Computed values

Formula & Space group & System & observed & Method & Remark & Result \\
\hline
rock-salt TlCl & Fm-3m & - & TlCl (Pm-3m): zone-centre TO phonon = 63 cm⁻¹ (infrared reflectivity oscillator fit) & DFT-PBEsol & without LO-TO splitting & maximum zone-center phonon frequency (no LO-TO splitting) 77 cm^-1 \\
famatinite Cu$_3$SbS$_4$ & I$\bar{4}$2m, no. 121 & - & - & DFT-PBEsol & - & density of electronic states g(E) within roughly 0.2 eV on either side of the Fermi level 0.268 states/eV per atom \\
Pd$_2$AgSb & Fm$\bar{3}$m, no. 225 & - & - & DFT (r2SCAN) & - & mean atomic volume 17.1 Å3/atom \\
Hf$_2$Co$_4$AgAu & I4/mmm, no. 139 & - & - & MS-B86bl & - & mean atomic volume 14.0 Å3/atom \\
Ba$_2$Sb & Fm$\bar{3}$m, no. 225 & - & - & PET-OMat-S (machine-learned potential) & - & K$_0$ 22 GPa \\
Ti3Pt & Pm-3n & at 4.5 GPa & - & DFT (r2SCAN) & without LO-TO splitting & maximum zone-center phonon frequency (no LO-TO splitting) 318 cm^-1 \\
cubic zinc(II) sulfide & - & +3% shear, axes [110] and [001] & - & DFT (r2SCAN) & - & energy relative to the unstrained structure 2.705 meV/atom; τ 1.519 GPa \\
ZrSnS$_2$Se$_2$ & Pm, no. 6 & at 6 GPa & - & rVV10 & without LO-TO splitting & maximum zone-center phonon frequency (no LO-TO splitting) 321 cm^-1 \\
MoAu$_8$ & I4/mmm, no. 139 & - & - & hybrid DFT (HSE06) & - & theoretical bandgap energy 0.00 eV \\
Sr$_2$Ru$_2$NiIrAs$_4$ & C222, no. 21 & -3.6% biaxial strain parallel to (010), zero out-of-plane strain & - & DFT (r2SCAN) & - & density of electronic states g(E) within roughly 0.2 eV on either side of the Fermi level 0.436 states/eV per atom; energy relative to the unstrained structure 41.33 meV/atom; half-trace of the in-plane stress tensor (compression negative) -10.33 GPa \\
Mg3Zn2Se5 & R-3m & - & - & MACE-MPA-0 (machine-learned potential) & - & mean atomic volume 20.2 Å3/atom \\
K$_3$GaP$_2$O$_8$ & C2/m, no. 12 & - & - & MACE-MPA-0 (machine-learned potential) & - & K$_0$ 66 GPa \\
Hf$_2$Mn$_3$Fe & R$\bar{3}$m, no. 166 & -1% axial strain in the [0001] direction & - & DFT (r2SCAN) & doubtful & uniaxial stress (tension positive) -2.402 GPa \\
SiSO & I2$_1$2$_1$2$_1$, no. 24 & - & - & PET-OMAD-S (machine-learned potential) & doubtful: the cell and its end members may not have kept one structure & ΔE$_{mix}$ vs. I$\bar{4}$2d SiS$_2$ and I$\bar{4}$2d SiO$_2$ 89.10 meV/atom \\
B2 PdCu & - & - & volume = 13.34 Å³/atom (diffraction) & DFT (r2SCAN) & - & mean atomic volume 13.3 Å3/atom \\
In$_2$Al$_2$AsBi$_3$ & P3m1, no. 156 & - & - & DFT-PBEsol & without LO-TO splitting & maximum zone-center phonon frequency (no LO-TO splitting) 328 cm^-1 \\
InGa$_3$P$_3$As & R3m, no. 160 & lattice fixed to that of InGa$_3$P$_3$Sb & - & evGW0@r2SCAN & - & theoretical bandgap energy 0.92 eV \\
SrPtSeO6 & P312 & on the lattice of SrPtWO6 & - & DFT (r2SCAN) & - & ⟨d$_{NN}$⟩ 1.951 Å; mean bond length between the Se site and its 6 nearest neighbours 1.851 Å \\
emplectite (CuBiS$_2$) & - & at 3 GPa & CuBiS2 (Pnma) at ambient pressure: band gap = 1.65 eV & hybrid DFT (HSE06) & - & theoretical bandgap energy 1.28 eV \\
BeTe (beryllium telluride) & P$\bar{3}$m1, no. 164 & - & BeTe (F-43m): smallest direct gap = 4.1 eV (298 K) & DFT (LDA) & - & theoretical direct gap E$_g$,dir 2.662 eV \\
ScMg3AlO6 & R3m & - & - & DFT-PBEsol & without LO-TO splitting & maximum zone-center phonon frequency (no LO-TO splitting) 736 cm^-1 \\
AlB$_2$N$_2$P & I$\bar{4}$m2, no. 119 & -3% axial strain in the [110] direction & - & DFT-PBEsol & without LO-TO splitting & maximum zone-center phonon frequency (no LO-TO splitting) 949 cm^-1 \\
NbWTiC$_3$ & P3m1, no. 156 & - & - & hybrid DFT (HSE06) & - & density of electronic states g(E) within roughly 0.2 eV on either side of the Fermi level 0.316 states/eV per atom; arithmetic mean of the Voigt and Reuss shear moduli 71.83 GPa; Young's modulus (Voigt–Reuss–Hill average) 194.8 GPa; second-order elastic constant C$_{11}$ 317.9 GPa; second-order elastic constant C$_{12}$ 181.1 GPa; second-order elastic constant C$_{13}$ 172.1 GPa \\
Y$_3$Zn$_2$In & P4/mmm, no. 123 & - & - & DFT-PBEsol & - & K$_0$ 66 GPa \\
tetragonal calcium wolframate & - & - & volume = 13.03 Å³/atom (diffraction) & DFT (LDA) & - & mean atomic volume 12.1 Å3/atom \\
Pb4CdSTe4 & R-3m & - & - & hybrid DFT (HSE06) & - & theoretical bandgap energy 0.88 eV \\
CsAcSeTe & R3m, no. 160 & uniaxial ε_[0001] = -2.4%, ε$_⊥$ = 0 & - & DFT (r2SCAN) & without LO-TO splitting & maximum zone-center phonon frequency (no LO-TO splitting) 131 cm^-1 \\
In$_3$Ga$_2$AsSb$_4$ & R3m, no. 160 & - & - & DFT-PBEsol & - & mean atomic volume 30.9 Å3/atom \\
L11 PtCu & - & - & - & vdW-DF-cx & - & theoretical bandgap energy 0.00 eV \\
Mg$_2$NiPd & Fm$\bar{3}$m, no. 225 & - & - & optPBE-vdW & without LO-TO splitting & maximum zone-center phonon frequency (no LO-TO splitting) 293 cm^-1 \\
BaCaAu$_2$Sb$_2$ & P$\bar{3}$m1, no. 164 & - & - & revTPSS & doubtful: it includes the strain energy of another functional's geometry & heat of formation -0.86 eV/atom \\
MgCdSSe & P3m1 & +3% biaxial strain in the (0001) plane & - & M05-2X & - & theoretical bandgap energy 4.53 eV \\